DFT results

iron arsenide (Fe₄As) (P-43m) | PBE | average volume per atom 15 Å³ per atom
magnesium tin nitride (P3m1) | r2SCAN | E_f -0.4 eV atom⁻¹
ordered In₀.₅Ga₀.₅P (Aem2) | PW91 | calculated band gap 1.1 eV; vs expt.: In0.5Ga0.5P (phase not stated): band gap = 1.83 eV (p-type layer in tandem cell)
cesium molybdenum sodium fluoride (Cs₂MoNaF₆) (Fm-3m), ε_biax = +1.2% in the (111) plane | PET-OMat-S (machine-learned potential) | strain-induced change in total energy 1.065 meV/atom | mean in-plane stress (negative in compression) 0.760 GPa
Fe₂I₂O₅Sr₃ (I4/mmm) | PBE+D3(BJ) | density 5.405 g/cc | nearest-neighbor distance averaged over all atoms 2.343 Å | a-axis lattice constant 3.954 Å | unit-cell parameter c 27.83 Å | average I-site bond length (18 nearest neighbors) 3.862 Å
CdSb-type zinc monoantimonide | PET-OMat-S (machine-learned potential) | average volume per atom 25 Å³ per atom; vs expt.: volume = 24.41 Å³/atom (diffraction)
wurtzite BP (P63mc), +2% biaxial strain in the (0001) plane, other dimensions held | PBE | low-frequency dielectric constant 9; vs expt.: unstrained BP (phase not stated): static permittivity = 11 (zero frequency)
ScGaN2 (P4/mmm), +4.5% biaxial strain in the (001) plane | PBE | a-axis lattice constant 3.256 Å | unit-cell parameter c 4.294 Å | density 5.205 g/cc | nearest-neighbor distance averaged over all atoms 2.147 Å | shortest bond length from Sc to its first coordination sphere 2.147 Å | largest Sc–ligand distance in the first coordination shell 2.302 Å
Pt-Ag compound PtAg₂ (Fm-3m) | r2SCAN (remark: doubtful: differences from other cells or methods may come from unequal k-meshes, smearings or other settings) | Hill shear modulus 5.42 GPa | E_VRH 15.99 GPa | elastic stiffness constant C11 111.3 GPa | elastic stiffness constant C12 102.7 GPa | elastic stiffness constant C44 6.34 GPa
Ta-Mo compound TaMo₂ (Fmmm), ε_biax = +1.5% in the (001) plane | MACE-MPA-0 (machine-learned potential) | average volume per atom 17 Å³ per atom
ordered Mo₀.₂₅W₀.₇₅Se₂, two-dimensional crystal | LDA | ionization energy 5.4 eV
ordered W₀.₂₅Mo₀.₇₅S₁.₅Se₀.₅ (Pm), -0.5% uniaxial strain parallel to [010] | GLLB-SC | calculated band gap 1.4 eV